Compound  Symmetry  System  Theory  Remark  Result  experiment
Ag3Co3Sn2  Pmm2  -  DFT (PBEsol)  -  mass density 9.944 g/cc; ⟨d_NN⟩ 2.625 Å; a-axis length 4.424 Å; lattice constant b 5.612 Å; unit-cell parameter c 4.963 Å; average Ag-site bond length (12 nearest neighbors) 2.818 Å  -
Al5Nb  P6_322  -  PET-OMat-S (machine-learned potential)  -  cell volume per atom 16.3 Å3/atom  -
InGaN2  Cm  -1.5% uniaxial strain along [100]  DFT (PBEsol)  -  theoretical energy gap 0.33 eV  In0.5Ga0.5N (alloy, wurtzite, P63mc): band gap = 1.75 eV (film, 295 K, optical absorption)
Pb2GeSi5  Cmm2  +0.8% uniaxial strain along [001]  DFT (PBE)  -  a-axis length 8.206 Å; lattice constant b 8.249 Å; unit-cell parameter c 6.025 Å; mass density 5.109 g/cc; ⟨d_NN⟩ 2.490 Å; shortest Ge–neighbor distance in the first coordination shell 2.471 Å  -
LaLuO8Ta2  P2  -  HSE06 hybrid DFT  -  theoretical E_g^dir 5.700 eV  -
Ti2Al3C4  P63/mmc  on the lattice of Hf2Al3C4  vdW-DF-cx  -  theoretical energy gap 0.00 eV  -
AlNiO5Sr2  Ima2  -  PBE+U  -  maximum local spin moment 1.600 μ_B  -
Se7TeW4  Cm  uniaxially strained by +1.6% along [010], zero transverse strain  PBE+D3(BJ)  doubtful  m_e* 0.50 m0  -